Computed values

When HfS8SnTi2 (P3m1, #156) (at 2 GPa) is calculated with SCAN+rVV10, the directionally averaged hole effective mass (harmonic mean) is 0.855 m_e.

When cubic perovskite BaO3Ti (at 4 GPa) is calculated with B3LYP, the computed band gap Eg is 3.60 eV. Measurements on BaO3Ti (Pm-3m) at ambient pressure find a band gap of 3.41 eV (thermal gap from high-temperature equilibrium conductivity (above 600 C), conductivity minimum vs PO2).

We ran WC on Ag2Al9Cu4 (C2/m, #12) and found that its DOS near EF (about ±0.4 eV) is 0.320 states/eV per atom.

When ZnAl2O4 spinel (Fd-3m) (+3.6% biaxial strain in the (111) plane) is calculated with r²SCAN, the volume per atom is 9.9 Å³/atom. In experiments on unstrained ZnAl2O4 (Fd-3m), the volume is 9.46 Å³/atom (diffraction).

When CaCs2O4Sn (P2/m, #10) is calculated with TM, the directionally averaged hole effective mass (harmonic mean) is 1.253 m_e.

When As3Ga2In2P (Cc, #9) (P1 order with 58% unlike pairs) is calculated with PET-MAD-S 1.6 (machine-learned potential), the ΔEf is -0.39 eV/atom.

We ran r2SCAN+D3(BJ) on C3O2 (Cmce, #64) (remark: doubtful) and found that its directionally averaged hole effective mass (harmonic mean) is 2.761 m_e.

We ran PET-OMat-S (machine-learned potential) on Hg3Be2S5 (R3m) (-1% uniaxial strain along [0001]) and found that its volume per atom is 21.4 Å³/atom.

When an isolated sheet of ordered Sn0.5Ge0.5Se2 is calculated with r²SCAN, the a-axis length is 3.722 Å, the cell parameter along the b axis is 6.461 Å, the average nearest-neighbour interatomic distance is 2.603 Å and the separation of the outermost nuclei along the surface normal is 3.099 Å.

When LiNbIrTl (F-43m) (on the lattice of LiNbIrAl) is calculated with vdW-DF-C09, the elastic stiffness constant C44 is 122.9 GPa, the νH is 0.366, the speed of sound (longitudinal, polycrystalline) is 5.193 km/s, the polycrystalline shear wave velocity is 2.390 km/s and the θD from elastic constants is 329.4 K.

We ran GGA-PBEsol on Fe5Ga2Si (I4/mmm, #139) (+1.5% biaxial strain in the (001) plane) and found that its a-axis length is 3.993 Å, its cell parameter along the c axis is 11.12 Å, its calculated density is 8.367 g/cc, its average nearest-neighbour interatomic distance is 2.407 Å, its d_min(Si–first shell) is 2.389 Å and its longest Si bond length in the first coordination shell is 2.389 Å.

We ran PET-OMat-S (machine-learned potential) on BCIn2Ir2Rh4 (I4/mmm, #139) and found that its Hill shear modulus is 86.62 GPa, its Young's modulus (Voigt–Reuss–Hill average) is 228.6 GPa, its elastic stiffness constant C11 is 293.5 GPa, its elastic stiffness constant C12 is 180.0 GPa, its elastic stiffness constant C13 is 137.5 GPa and its elastic stiffness constant C33 is 408.8 GPa.

We ran r²SCAN on ZrW2NbC4 (C2/m) (+2.4% biaxial strain in the (001) plane, other dimensions held) (remark: doubtful) and found that its elastic strain energy is 30.31 meV per atom.

When GaSiTi6 (P-6m2, #187) is calculated with PET-OMAD-S (machine-learned potential), the lowest optical-branch frequency at the BZ center (negative for an imaginary mode) is 135.8 cm⁻¹.

We ran vdW-DF3-opt1 on BiCsNa2 (R3m, #160) (remark: doubtful: it includes the strain energy of another functional's geometry) and found that its ΔEf is -0.39 eV/atom.

We ran PET-OMat-S (machine-learned potential) on Al3As2BSb2 (Cmm2, #35) and found that its ΔEf is -0.04 eV/atom.

When CoCr3 (Pm-3n, #223) is calculated with PBEsol+SOC, the total magnetic moment per atom is 0.34 Bohr magnetons per atom.

We ran MACE-MPA-0 (machine-learned potential) on As2La2MnS2Zn (P-4m2, #115) (+1% biaxial strain in the (100) plane) and found that its elastic strain energy is 1.093 meV per atom and its average in-plane stress (tensile positive) is 0.761 GPa.

When Xe (Im-3m, #229) (+1.2% shear strain between [001] and [110]) is calculated with r2SCAN+D3(BJ), the electron effective mass m* is 0.41 m_e.

We ran PET-OMat-S (machine-learned potential) on CuNiO2 (Pmmm, #47) (-0.5% uniaxial strain along [010]) and found that its volume per atom is 10.8 Å³/atom.

When NbSe3Sr (Pm-3m, #221) is calculated with TM, the DOS near EF (about ±0.2 eV) is 0.352 states/eV per atom.

We ran GGA-PBEsol on RhSn4 (P3121, #152) (-1% biaxial strain in the (11-20) plane) and found that its volume per atom is 22.6 Å³/atom.

We ran MACE-MPA-0 (machine-learned potential) on NiSiZr (Pnma, #62) and found that its volume per atom is 15.1 Å³/atom.

When AlRu3Ti4 (Pmmm, #47) is calculated with rMS-RPBEl (remark: doubtful: it includes the strain energy of another functional's geometry), the ΔEf is -0.67 eV/atom.

We ran PET-OMat-S (machine-learned potential) on Ir2Cu2Al3 (I4mm) and found that its K0 is 169 GPa.

We ran GGA-PBEsol on B2NiO6Si (R-3, #148) and found that its ΔEf is -2.19 eV/atom.

We ran GGA-PBEsol on FLuO (R-3m, #166) (on the lattice of DyOF) and found that its average nearest-neighbour interatomic distance is 2.293 Å and its mean bond length between the Lu site and its 8 nearest neighbours is 2.343 Å.

We ran HSE06 on GaO6Y3 (Cmc21, #36) (+1% biaxial strain in the (001) plane) and found that its longest Y bond length in the first coordination shell is 2.592 Å and its strain perpendicular to the (001) plane is -0.561 %.

When ordered Cd1.5Zn0.5Ag (Cmmm, #65) is calculated with MACE-MPA-0 (machine-learned potential), the lowest optical-branch frequency at the BZ center (negative for an imaginary mode) is 43.24 cm⁻¹.

When 3R-MoSe2 is calculated with r2SCAN+D3(BJ), the a-axis length is 3.304 Å, the cell parameter along the c axis is 19.48 Å, the calculated density is 6.869 g/cc and the average nearest-neighbour interatomic distance is 2.525 Å. As measured, it has a = 3.296 Å (3R). As measured, MoSe2 (2H, P63/mmc) has a density of 6.9 g/cm³.

We ran r²SCAN on BCuTi (P-3m1, #164) (remark: doubtful: the average over energy may be far from the value at the Fermi level itself, and can even change the other way) and found that its DOS near EF (about ±0.2 eV) is 0.435 states/eV per atom.

When BGa2Mn2Y2 (C2/m, #12) (-0.5% biaxial strain in the (100) plane) is calculated with r²SCAN, the volume per atom is 16.5 Å³/atom.